Calculated properties

## In2GaPAs2 [Imm2], (010) surface, 6.2 Å film
PBE+D3 results
calculated band gap: 0.16 eV

## MnB₂VO₆ [No. 148], substitutional Sb impurity at the vanadium site, site fraction 1/4
DFT-PBE results
cell spin magnetic moment: 24 Bohr magnetons
largest single-site spin moment (m_max): 4.086 Bohr magnetons

## (100)-oriented GeSi₅ surface [No. 44], film thickness: 7.8 Å, termination: H
DFT (LDA) results
remark: doubtful: it includes the strain energy of another functional's geometry
surface energy referenced to the bulk and molecular H₂: 0.137 J/m^2

## ordered W₀.₅Mo₀.₅Se₀.₅TeS₀.₅ [No. 156]
rev-vdW-DF2 results
energy of mixing ΔE_mix (reference states: WMoSeTe₃ and WMoSeS₃, both in space group P3m1): 36.62 meV/atom

## Co₃IrGa₁₂ [No. 38]
DFT-PBEsol results
mean Co–neighbor distance (8 nearest neighbors): 2.406 angstrom

## orthorhombic GeS [Pnma], sheet, 1 layer
HSE06@PBE results
calculated band gap: 2.40 eV
measured: GeS (Pnma): band gap = 1.6 eV (nanostructure, 60 layers, absorption edge)

## IrPt, thin film exposing the (010) face, slab thickness of about 8 Å
DFT-PBEsol results
a: 2.745 angstrom
unit-cell parameter b: 5.487 angstrom
average distance from each atom to its closest neighbor: 2.653 angstrom
vertical distance between the top and bottom atoms: 5.754 angstrom

## cadmoselite (cadmium(II) selenide), (10-10) facet, 11.4 Å thick
HSE06+D3(BJ) results
ionization potential: 6.26 eV
measured: CdSe (wurtzite, P63mc): ionisation energy = 6.62 eV (photothreshold)

## Cd3SSeTe [Imm2]
DFT-PBE results
calculated band gap: 0.44 eV

## HCdOCl [P63mc]
r2SCAN+rVV10 results
calculated band gap: 3.06 eV

## NbSiC₂ [No. 160], substitutional Al impurity at the Si site, doped with 25% aluminum
DFT-PBEsol results
a: 3.234 angstrom
c-axis lattice parameter: 16.36 angstrom
average distance from the impurity site to the 4 nearest atoms: 2.032 angstrom
volume change per atom: 1.808 %

## ZnO (zinc(II) oxide) [No. 216], (110) facet, 8.0 Å thick
DFT-r2SCAN results
ionization potential: 6.07 eV
measured: ZnO (P63mc): ionisation energy = 7.7 eV (hole-blocking layer, quoted as HOMO level)

## ordered Al₀.₇₅In₀.₂₅N [No. 221], neutral vacant N site (next to 6 Al), 32-atom supercell, elemental reference states
SevenNet-l3i5 (machine-learned potential) results
formation enthalpy: 5.00 eV

## Hf₃Fe₃Pb₂Ge [No. 174]
DFT-PBE results
remark: doubtful: it includes the strain energy of another functional's geometry
formation energy from the elements: -0.06 eV/atom

## (110)-oriented NbFeCoSi surface [No. 216], 6.2 Å thick
DFT (LDA) results
calculated band gap: 0.00 eV

## ordered Zr₀.₅Ti₀.₅Si, thin film exposing the (100) face, film thickness ~7 Å, plane indexed on the ordered lattice, W replacing the outermost Ti atoms
DFT-PBEsol results
workfunction: 4.10 eV

## LiOH (anhydrous lithium hydroxide), neutral vacant Li site in a sheet, periodic cell with 24 atoms
DFT-PBE results
vertical distance between the top and bottom atoms: 4.209 angstrom
average nearest-neighbor outward relaxation at the defect site: -0.047 angstrom
displacement d_max of the most displaced host atom: 1.332 angstrom

## NbMoS₄ [No. 8]
r2SCAN+D3(BJ) results
formation energy from the elements: -1.17 eV/atom

## beta-moly disilicide, substitutional B impurity at the Si site, site fraction 1/18
DFT-PBEsol results
a: 4.566 angstrom
c-axis lattice parameter: 6.486 angstrom
average distance from the impurity site to the 10 nearest atoms: 2.538 angstrom
volume change per atom: -1.571 %

## Fe₂Pt₈Co₅Ni [No. 121]
DFT (LDA) results
average DOS within approximately ±0.4 eV of the Fermi level: 1.183 states/eV per atom
spin polarization ratio near the Fermi energy: -39.74 %
largest single-site spin moment (m_max): 2.811 Bohr magnetons

## YCuOTe [No. 156]
DFT-PBE results
average DOS within approximately ±0.2 eV of the Fermi level: 0.173 states/eV per atom
mean Fermi velocity ⟨vF⟩: 2.771 10⁵ m/s

## ordered W₀.₅Mo₀.₅Ge₀.₅Si₁.₅ [No. 6]
DFT-PBEsol results
volume per atom: 13.7 Å³/atom

## TiTa₂VO₈ [No. 10]
DFT-r2SCAN results
remark: doubtful: it includes the strain energy of another functional's geometry
formation energy from the elements: -3.04 eV/atom

## MoFePt2 [P4/mmm]
DFT-PBEsol results
volume per atom: 14.2 Å³/atom